HSE06 hybrid DFT predicts that TiZnAl17As19 (P1) has a calculated band gap of 1.85 eV. HSE06 hybrid DFT gives LiBa3BiTe2 (Cmce) a calculated band gap of 0.82 eV. HSE06 hybrid DFT predicts that S4 Te2 W3 (C2/c, no. 15) has a calculated band gap of 1.40 eV. DD-r²SCANH with spin-orbit coupling gives O6 Ra2 Te1 Zn1 (Fm-3m, no. 225) a calculated band gap of 3.10 eV. r2SCAN meta-GGA gives Ge5 Mo1 Nb4 Sb5 (P4/n, no. 85) a calculated band gap of 0.00 eV. HSE06 hybrid DFT predicts that Fe1 H12 Si14 (P3, no. 143) has a calculated band gap of 2.06 eV. r2SCAN meta-GGA predicts that F21 H16 In2 K1 Mg1 N4 Zn6 (P1, no. 1) has a calculated band gap of 3.69 eV. HSEsol gives Ca1 Li1 Mg1 N3 Si1 (C2/m, no. 12) a calculated band gap of 4.33 eV. In the lab, Ca1 Li1 Mg1 N3 Si1 (C2/m) shows a band gap of 4.6 eV (powder, doped, UV/vis reflectance edge). HSE06 hybrid DFT predicts that Ba1 Na1 O6 Sc1 W1 (F-43m, no. 216) has a calculated band gap of 3.78 eV. HSE06 hybrid DFT predicts that Y2Te3 (yttrium(III) telluride) (R-3m, no. 166) has a calculated band gap of 1.69 eV. HSE06 hybrid DFT gives F5 H2 O7 Y7 (P-1, no. 2) a calculated band gap of 5.09 eV. r2SCAN meta-GGA predicts that Li7Sr8Mg3Ga8Al14N31 (P1) has a calculated band gap of 2.59 eV.